Simulation summary

crystal & space group & system & method & remark & result & lab value \\
\hline
B2 IrAl & Pm-3m & - & RPA on RPBE's orbitals, for r2SCAN's lowest face & - & E$_{surf}$ (RPA) 2.19 J/m² & - \\
Hf$_8$Zn$_7$HgF$_{48}$ & R$\bar{3}$ & - & PBE0 & - & magnetic moment 0.0 μB/atom & - \\
Cd$_8$Be$_8$Si$_{16}$As$_{31}$P & P1 & - & r2SCANh & - & enthalpy of formation -0.2 eV/atom & - \\
VTi$_5$N$_4$ & Pmmm & - & r²SCAN & - & enthalpy of formation -1.6 eV/atom & - \\
Al$_7$Mg$_2$ & P$\bar{3}$1m & (0001) slab & r²SCAN & - & specific surface energy 0.8 J/m² & - \\
LaP$_2$ & Cc & (010) slab & the study of adsorption in HSE06 (starting from r2SCAN's structures) & at this coverage & HSE06 ΔE$_{ads}$(H) -0.16 eV & - \\
CdBiO$_2$Br & I4mm & - & HSE & - & computed bandgap 2.6 eV & CdBiO2Br (alloy, I4/mmm): band gap = 2.76 eV (nanostructure, diffuse reflectance) \\
BiIr2O6 & P-31m & - & r2SCAN+rVV10 & - & largest local moment 0.54 μB; net magnetization 0.00 T; FM stabilisation energy against the most favourable competing order -22 meV per magnetic atom & - \\
RuCo$_3$Sc$_4$ & Im$\bar{3}$m & - & r²SCAN & - & largest local moment 1.13 μB; net magnetization 0.00 T; unsigned degree of spin polarisation at E$_F$ 0.00 %; FM stabilisation energy against the most favourable competing order -7 meV per magnetic atom & - \\
cubic TaKO$_3$ & - & - & r2SCAN+rVV10 & - & magnetic moment 0.0 μB/atom & - \\
Ba$_3$P$_2$Se$_4$O$_4$ & P$\bar{1}$ & - & r²SCAN & - & magnetic moment 0.0 μB/atom & - \\
FeSiB & C2/m & - & r²SCAN & - & E$_{form}$ of the lowest-energy stoichiometric antisite pair 1.69 eV & - \\
NbCaO$_4$ & P2$_1$/c & - & HSE & - & volume per atom 14 Å3/atom & - \\
AlIn$_{15}$Sb$_{16}$ & Cm & - & r2SCAN+rVV10 & - & enthalpy of formation -0.2 eV/atom & - \\
YSrSi$_4$N$_7$ & P6$_3$mc & - & HSE & - & magnetic moment 0.0 μB/atom & - \\
SmPt3S4 & Pm-3n & - & r²SCAN & - & enthalpy of formation -1.0 eV/atom & - \\
Ag7AuAl8O16 & P-6m2 & carriers: electrons & HSE & - & smallest HSE06 direct gap between the first and second conduction bands near the band edge (up to 5 eV) 0.77 eV & - \\
Cu2PdTe6 & P-31m & (2-1-12) surface & r2SCAN+rVV10 & perhaps lowered by a distortion & specific surface energy 0.4 J/m² & - \\
InCu$_2$BSe$_4$ & I$\bar{4}$ & - & HSE & - & magnetic moment 0.0 μB/atom & - \\
Pd$_3$Mg$_2$Y$_3$ & Cmcm & (010) slab & r²SCAN & - & specific surface energy 1.0 J/m² & - \\
Ba$_2$GeP$_2$ & P2$_1$/c & - & r²SCAN & - & E$_b$ (hydrogenic donor) 30.5 meV; a$_B$* of a hydrogen-like donor 13.7 Å; effective static dielectric constant seen by a point charge 17.0 & - \\
Cd$_2$GeSiP$_4$ & I$\bar{4}$ & - & HSE & - & computed minimum direct band gap 2.09 eV; crystallographic density D$_x$ 4.27 g/cm^3; formation energy with respect to competing phases 0 meV/atom & - \\
AlLaCaO$_4$ & Cmcm & - & HSE & - & magnetic moment 0.0 μB/atom & - \\
Sn7SiO16 & Immm & - & r²SCAN & - & K$_0$ 213 GPa & - \\